r2SCAN gives TiNb4Se2S2 [C2/m, No. 12] a bulk modulus B0 of 126 GPa.
r²SCAN+rVV10 predicts that CsRbSnS3 [C2/m, No. 12] has a volume of 33.8 A^3/atom.
r²SCAN+rVV10 gives BaPtBi [P-6m2] a density of 9.75 g/cc, an energy above the convex hull of competing phases of 10 meV per atom, an E_coh per atom of 4.50 eV/atom and an electronic density of states at the Fermi level N(EF) of 0.65 per eV per atom.
r2SCAN predicts that Pd5SnP [P4/mmm] has a density of 10.35 g/cc, an energy above the convex hull of competing phases of -34 meV per atom, an E_coh per atom of 4.42 eV/atom and an electronic density of states at the Fermi level N(EF) of 0.43 per eV per atom.
r²SCAN+rVV10 gives a (010)-oriented BaB2S4 surface [Cc, No. 9] an ionization potential (IP) of 5.66 eV.
r²SCAN+rVV10 predicts that kesterite-type CZGS has a theoretical bandgap of 1.04 eV. When it is measured, the band gap is 2.11 eV (10 K, optical transmission).
phonons alone in r²SCAN, at 300 K predicts that YScNi [P21/m, No. 11] has an electron λ_mfp (300 K, r2SCAN) of 1.7 nm.
r2SCAN gives a (100)-oriented VFe surface [Fd-3m, No. 227] a surface energy of 2.50 J m⁻².
HSE06, on the structure from r²SCANh gives WMo2O6 [P42/mnm, No. 136] a high-frequency dielectric constant (HSE06) of 8.70.
r²SCAN+D3 predicts that ZrVCl6 [P-31c] has a largest local moment of 2.38 μB, a magnetic polarization J of 0.00 T and an energy change from FM to the most stable non-FM ordering of -1 meV per magnetic atom.
r²SCAN+U gives O3-NaTiO2 [R-3m] an E_f of -2.73 eV/atom.
r2SCAN predicts that NaPtGaO4 [Imma] has a density of 7.50 g/cc, an energy above the convex hull of competing phases of 148 meV per atom and an E_coh per atom of 4.33 eV/atom.
r²SCAN+rVV10 gives KNaS [Pnma, No. 62] a density of 2.13 g/cc, an energy above the convex hull of competing phases of -39 meV per atom and an E_coh per atom of 3.02 eV/atom.
r2SCAN predicts that a (110)-oriented MgAl2SiN4 surface [Pmn21, No. 31] has a surface energy of 2.14 J m⁻².
r2SCAN gives Co24Pt5 [I4/m] a magnetic moment per atom of 1.65 μB per atom.
r²SCAN+rVV10, for the best-conducting or the mean polarisation predicts that CaMgBi [P4/nmm, No. 129] (remark: above a zero of ε1 at 1.10 eV that is too damped to count) has a lowest plasmon resonance energy (max-conductivity or avg. polarization) of 12.26 eV.
r2SCAN gives Bi12O16(AsO4) [I23, No. 197] a bulk modulus B0 of 56 GPa.
r²SCAN+rVV10 gives Ag4TeO5 [C2/c, No. 15] a density of 7.93 g/cc, an energy above the convex hull of competing phases of -4 meV per atom and an E_coh per atom of 3.52 eV/atom.
r2SCAN gives a (221)-oriented CsCl-type IrAl surface a surface energy of 2.42 J m⁻².
r2SCAN predicts that a (001)-oriented AgZn2InSe4 surface [I-42m, No. 121] has a surface energy of 0.46 J m⁻².
r²SCAN with the gap of HSE06, with independent particles gives Ac6OsO12 [R-3, No. 148] an extinction coefficient κ of the film at a wavelength of 193 nm of 0.25 and a refractive index n of the film at 193 nm of 2.32.
r2SCAN predicts that La3InO6 [Cmc21, No. 36] has a theoretical bandgap of 3.30 eV.
r²SCAN+rVV10 predicts that Hf4N [Cmce] has an E_f of -0.89 eV/atom.
r²SCAN+rVV10 predicts that tin(IV) sulfide [Fd-3m, No. 227] has a density of 4.36 g/cc, an energy above the convex hull of competing phases of -81 meV per atom and an E_coh per atom of 3.69 eV/atom. When SnS2 (P-3m1) is measured, the cohesive energy is 3.49 eV per atom (heats of formation). When SnS2 (α) is measured, the density is 4.5 g/cm³.